Simulation summary

According to PET-OMAD-S+D3(BJ) (machine-learned potential), monoclinic Cd2Zn2S3Se in Pm has a Voigt–Reuss–Hill shear modulus of 21.54 GPa and an E_VRH of 58.39 GPa.
According to r2SCAN+rVV10, orthorhombic Sc3AlN4 in Pmmm has a Voigt–Reuss–Hill shear modulus of 170.3 GPa, an E_VRH of 408.2 GPa, a ν (Hill average) of 0.198, a speed of sound (longitudinal, polycrystalline) of 10.31 km s⁻¹ and a transverse elastic wave velocity in the polycrystal of 6.324 km s⁻¹.
According to MACE-MPA-0 (machine-learned potential), rhombohedral SnSi6C4Ge3 in R3m has a Voigt–Reuss–Hill shear modulus of 17.60 GPa, an E_VRH of 49.73 GPa, a C11 of 197.8 GPa, a C12 of 76.78 GPa, a C13 of 69.39 GPa and a C33 of 95.37 GPa.
At the PET-OMAD-S (machine-learned potential) level, tetragonal Sc2InAlN4 in P4/mmm (lattice fixed to that of Sc2GaAlN4) shows a Voigt–Reuss–Hill shear modulus of 152.2 GPa, an E_VRH of 379.0 GPa, a C11 of 502.7 GPa, a C12 of 158.3 GPa, a C13 of 127.8 GPa and a C33 of 409.9 GPa.
According to GFN1-xTB (tight binding), hexagonal Sn (tin) in P6_3/mmc has a Voigt–Reuss–Hill shear modulus of 18.87 GPa, an E_VRH of 51.08 GPa, a C11 of 84.23 GPa, a C12 of 46.51 GPa, a C13 of 43.36 GPa and a C33 of 89.42 GPa. Measurements on Sn (I41/amd) find a Young's modulus of 55 GPa (polycrystal, rolled). Measurements on Sn (β, I41/amd) find a shear modulus of 18.4 GPa (293 K).
At the MACE-MPA-0 (machine-learned potential) level, monoclinic Rh2AuAg in P2/m shows a Voigt–Reuss–Hill shear modulus of 61.72 GPa, an E_VRH of 164.7 GPa, a ν (Hill average) of 0.334, a speed of sound (longitudinal, polycrystalline) of 4.306 km s⁻¹, a transverse elastic wave velocity in the polycrystal of 2.150 km s⁻¹ and a ΘD (elastic) of 285.7 K.
At the MACE-MPA-0+D3(BJ) (machine-learned potential) level, InAlO3 in R-3c shows a Voigt–Reuss–Hill shear modulus of 56.21 GPa, an E_VRH of 153.4 GPa, a C11 of 303.9 GPa, a C12 of 246.0 GPa, a C13 of 89.63 GPa and a C33 of 282.6 GPa.
According to r²SCAN, cubic Mg2Si (magnesium silicide) in Fm-3m has a Voigt–Reuss–Hill shear modulus of 51.67 GPa, an E_VRH of 120.1 GPa, a C11 of 129.5 GPa, a C12 of 24.01 GPa and a C44 of 50.95 GPa. Experiment gives it a shear modulus of 47.6 GPa (Voigt average from measured stiffnesses), a Young's modulus of 117.7 GPa, a C11 of 121 GPa, a C12 of 22 GPa (300 K) and a C44 of 46 GPa.
At the LDA level, Ba2AlTaO6 in Fm-3m (started as R-3) shows a Voigt–Reuss–Hill shear modulus of 112.6 GPa, an E_VRH of 282.4 GPa, a C11 of 301.2 GPa, a C12 of 136.0 GPa and a C44 of 138.6 GPa.
According to MEAM (force field), tetragonal MnFe2Co9 in P4/mmm has a Voigt–Reuss–Hill shear modulus of 79.61 GPa, an E_VRH of 211.3 GPa, a C11 of 271.0 GPa, a C12 of 173.2 GPa, a C13 of 169.5 GPa and a C33 of 270.2 GPa.
According to SevenNet-0 (machine-learned potential), orthorhombic PbHg2ZnTe4 in Pmm2 has a Voigt–Reuss–Hill shear modulus of 7.27 GPa and an E_VRH of 20.30 GPa.
At the MACE-MPA-0 (machine-learned potential) level, tetragonal ZrVAl6 in P4/mmm shows a Voigt–Reuss–Hill shear modulus of 57.18 GPa, an E_VRH of 146.1 GPa, a C11 of 160.4 GPa, a C12 of 73.60 GPa, a C13 of 86.27 GPa and a C33 of 173.8 GPa.
According to PET-OMAD-S (machine-learned potential), orthorhombic WRe3B8 in Imm2 has a Voigt–Reuss–Hill shear modulus of 247.7 GPa and an E_VRH of 589.5 GPa.
According to GGA-PBE, monoclinic Y4As3F3 in P2/m has a Voigt–Reuss–Hill shear modulus of 22.49 GPa and an E_VRH of 60.57 GPa.
According to r2SCAN+rVV10, wurtzite InN in P63mc has a Voigt–Reuss–Hill shear modulus of 55.65 GPa, an E_VRH of 147.8 GPa, a C11 of 224.5 GPa, a C12 of 114.2 GPa, a C13 of 94.84 GPa and a C33 of 231.3 GPa. When it is measured, the C12 is 104 GPa (wurtzite, 300 K). When InN (P63mc) is measured, the C11 is 225 GPa (film, grazing-incidence inelastic x-ray scattering), the C13 is 108 GPa (film, grazing-incidence inelastic x-ray scattering) and the C33 is 265 GPa (film, grazing-incidence inelastic x-ray scattering).
According to SevenNet-l3i5+D3(BJ) (machine-learned potential), trigonal CdZnSe2 in P3m1 has a Voigt–Reuss–Hill shear modulus of 13.97 GPa, an E_VRH of 38.57 GPa, a relative total energy (R3m phase taken as zero) of 9.34 meV/atom, a ν (Hill average) of 0.380, a speed of sound (longitudinal, polycrystalline) of 3.648 km s⁻¹ and a transverse elastic wave velocity in the polycrystal of 1.605 km s⁻¹.
At the GFN1-xTB (tight binding) level, rhombohedral Co3PdSi4 in R3 shows a Voigt–Reuss–Hill shear modulus of 54.80 GPa, an E_VRH of 147.8 GPa, a C11 of 243.0 GPa, a C12 of 135.7 GPa, a C13 of 125.9 GPa and a C33 of 210.5 GPa.
At the MACE-MPA-0+D3(BJ) (machine-learned potential) level, orthorhombic Ba3ZrSn2O9 in Cmmm shows a Voigt–Reuss–Hill shear modulus of 86.04 GPa, an E_VRH of 214.9 GPa, a ν (Hill average) of 0.249, a speed of sound (longitudinal, polycrystalline) of 6.203 km s⁻¹, a transverse elastic wave velocity in the polycrystal of 3.587 km s⁻¹ and a ΘD (elastic) of 484.5 K.
At the PET-OMAD-S (machine-learned potential) level, hexagonal AlCN2 in P6_3/mmc shows a Voigt–Reuss–Hill shear modulus of 131.2 GPa, an E_VRH of 320.8 GPa, a C11 of 266.2 GPa, a C12 of 105.5 GPa, a C13 of 92.96 GPa and a C33 of 777.4 GPa.
At the MACE-MPA-0 (machine-learned potential) level, trigonal SrMgCuBi2 in P3m1 shows a Voigt–Reuss–Hill shear modulus of 6.20 GPa, an E_VRH of 17.68 GPa, a C11 of 51.48 GPa, a C12 of 32.17 GPa, a C13 of 32.93 GPa and a C33 of 56.34 GPa.
At the PET-MAD-S 1.6 (machine-learned potential) level, SiGe in R-3m shows a Voigt–Reuss–Hill shear modulus of 47.36 GPa, an E_VRH of 118.3 GPa, a C11 of 149.1 GPa, a C12 of 47.98 GPa, a C13 of 39.05 GPa and a C33 of 155.4 GPa.
At the PET-MAD-S 1.6+D3(BJ) (machine-learned potential) level, monoclinic YSc2GaN4 in P2/m shows a Voigt–Reuss–Hill shear modulus of 122.5 GPa, an E_VRH of 302.1 GPa, a ν (Hill average) of 0.233, a speed of sound (longitudinal, polycrystalline) of 8.069 km s⁻¹, a transverse elastic wave velocity in the polycrystal of 4.760 km s⁻¹ and a ΘD (elastic) of 691.8 K.
At the PET-OMat-S (machine-learned potential) level, cubic Ti2C (dititanium carbide) in Fd-3m shows a Voigt–Reuss–Hill shear modulus of 65.14 GPa, an E_VRH of 168.8 GPa, a C11 of 173.6 GPa, a C12 of 119.4 GPa and a C44 of 115.6 GPa.
At the GGA-PBEsol level, orthorhombic BeS2 in Cccm shows a Voigt–Reuss–Hill shear modulus of 14.83 GPa, an E_VRH of 39.48 GPa, a ν (Hill average) of 0.331, a speed of sound (longitudinal, polycrystalline) of 5.468 km s⁻¹, a transverse elastic wave velocity in the polycrystal of 2.749 km s⁻¹ and a ΘD (elastic) of 334.7 K.
At the SevenNet-l3i5 (machine-learned potential) level, SrAlP in P4/nmm shows a Voigt–Reuss–Hill shear modulus of 20.50 GPa, an E_VRH of 53.26 GPa, a C11 of 74.99 GPa, a C12 of 40.88 GPa, a C13 of 14.65 GPa and a C33 of 107.2 GPa.
According to GGA-PBEsol, cubic PZO has a Voigt–Reuss–Hill shear modulus of 82.28 GPa, an E_VRH of 212.5 GPa, a C11 of 325.9 GPa, a C12 of 91.51 GPa and a C44 of 64.72 GPa. As measured, it has a C11 of 212.3 GPa (cubic perovskite, single crystal, paraelectric phase, about 151 K above the antiferroelectric transition, Brillouin light scattering) and a C44 of 62.6 GPa (cubic perovskite, single crystal, paraelectric phase, close to the antiferroelectric transition temperature, Brillouin light scattering).
According to r²SCAN, cubic BTO in Pm-3m (at 4 GPa, starting from the I4/mcm structure) has a Voigt–Reuss–Hill shear modulus of 126.6 GPa, an E_VRH of 313.2 GPa, a C11 of 346.8 GPa, a C12 of 124.4 GPa, a C44 of 138.0 GPa and an enthalpy relative to the Pm-3m phase of -0.15 meV/atom. Measurements on BaTiO3 (cubic, Pm-3m) at ambient pressure find a Young's modulus of 120 GPa (ceramic, above Tc), a C11 of 214 GPa, a C12 of 140 GPa and a C44 of 108 GPa (single crystal, paraelectric phase). Measurements on BaTiO3 (tetragonal, P4mm) at ambient pressure find a shear modulus of 67 GPa (293 K, polycrystal average from single-crystal data).
According to PET-OMat-S (machine-learned potential), tetragonal Zn2Cd3S4Te in I-4m2 has a Voigt–Reuss–Hill shear modulus of 19.35 GPa, an E_VRH of 51.79 GPa, a C11 of 85.53 GPa, a C12 of 28.08 GPa, a C13 of 45.53 GPa and a C33 of 70.26 GPa.
According to r²SCAN, orthorhombic AlGa2Sb3 in Imm2 (P = 8 GPa) has a Voigt–Reuss–Hill shear modulus of 35.35 GPa, an E_VRH of 93.55 GPa, a ν (Hill average) of 0.323, a speed of sound (longitudinal, polycrystalline) of 4.887 km s⁻¹ and a transverse elastic wave velocity in the polycrystal of 2.499 km s⁻¹.
According to MACE-MPA-0 (machine-learned potential), L21-TiNi2Al has a Voigt–Reuss–Hill shear modulus of 54.81 GPa, an E_VRH of 147.2 GPa, a C11 of 189.3 GPa, a C12 of 139.6 GPa, a C44 of 92.40 GPa and a ν (Hill average) of 0.343. Experiment gives TiNi2Al (phase not stated) a Young's modulus of 262.3 GPa (reaction phase in brazed joint, nanoindentation).
According to PET-OMat-S (machine-learned potential), monoclinic Ta4WMo3N8 in C2/m has a Voigt–Reuss–Hill shear modulus of 208.1 GPa, an E_VRH of 519.2 GPa, a ν (Hill average) of 0.247, a speed of sound (longitudinal, polycrystalline) of 6.920 km s⁻¹, a transverse elastic wave velocity in the polycrystal of 4.008 km s⁻¹ and a ΘD (elastic) of 605.3 K.
According to MACE-MPA-0 (machine-learned potential), NbWCSi in P4/mmm has a Voigt–Reuss–Hill shear modulus of 80.89 GPa, an E_VRH of 211.2 GPa, a C11 of 328.1 GPa, a C12 of 259.8 GPa, a C13 of 31.28 GPa and a C33 of 362.4 GPa.